1. trigonal Cd3HgS3Se [#156]: WC calculated smallest direct gap 0.471 eV
2. B1 RbI: DFT-PBEsol calculated smallest direct gap 3.793 eV; vs expt.: band gap 6.1 eV (rocksalt)
3. trigonal Ga6In2TeSe7 [#156], strained +1.8% in shear between [1-100] and [0001]: HSE06@PBE calculated smallest direct gap 1.008 eV
4. Sb2SeTe2, sheet, +4.8% biaxial strain in its plane: WC calculated smallest direct gap 0.752 eV
5. tetragonal ZrPb3O5 [#140], at p = 1.5 GPa: PBE0@PBE calculated smallest direct gap 3.318 eV
6. rhombohedral BiNbLi2O6 [#146], -1.6% strain applied along the [1-100] axis: HSE06@PBE calculated smallest direct gap 3.002 eV
7. monoclinic Al8GaInP10 [#8]: HSE06@PBE calculated smallest direct gap 2.247 eV
8. HfWO5 [I4mm]: DFT-PBEsol calculated smallest direct gap 1.519 eV
9. orthorhombic Ti2N2O [#36]: HSE03 calculated smallest direct gap 3.085 eV
10. tetragonal B2PN [#115], -2.4% (001) biaxial strain: DFT-PBEsol calculated smallest direct gap 0.279 eV
11. monoclinic Al3GaIn2N6 [#8], -2.4% (001) biaxial strain: PBE0@PBE calculated smallest direct gap 3.389 eV
12. 1T-HfS2 [P-3m1]: HSEsol calculated smallest direct gap 2.605 eV
13. rhombohedral Al3GaZnMgO8 [#160], -1.6% (0001) biaxial strain: HSE06@PBE calculated smallest direct gap 5.913 eV
14. Li4TiCO6 [C2]: WC calculated smallest direct gap 4.203 eV
15. tetragonal ZnMgO2 [#123], +3% (001) biaxial strain: HSE06@PBE calculated smallest direct gap 3.894 eV; vs expt.: ZnMgO2 (alloy, P63mc): band gap 4.5 eV (film)
16. SnGeSeTe, sheet, +0.8% uniaxial strain along a shortest lattice vector: HSE06@PBE calculated smallest direct gap 0.971 eV
17. monoclinic Ga3InO6 [#8], constrained to the InAl3O6 lattice: r2SCAN+rVV10 calculated smallest direct gap 2.971 eV; vs expt.: In0.5Ga1.5O3 (alloy, monoclinic beta-Ga2O3 type (dominant), C2/m): band gap 4.55 eV (film)
18. cubic perovskite AlYO3: HSE06@PBE calculated smallest direct gap 5.375 eV
19. tetragonal SnCu2MgTe4 [#82], -1% strain applied along the [001] axis: PBE+U calculated smallest direct gap 0.200 eV
20. tetragonal GeSi9 [#82]: HSEsol calculated smallest direct gap 1.781 eV
21. orthorhombic In3P2Sb [#44]: RPBE (remark: doubtful: the gap is so narrow that the bands may be crossed or inverted) calculated smallest direct gap 0.061 eV
22. Sn2ZrS6, 2D slab: DFT-PBEsol calculated smallest direct gap 1.345 eV
23. monoclinic AlGa4PAs4 [#8]: DFT-PBE calculated smallest direct gap 1.183 eV
24. hexagonal ZrSiC2 [#186], +2.4% (0001) biaxial strain: DFT-PBEsol calculated smallest direct gap 0.950 eV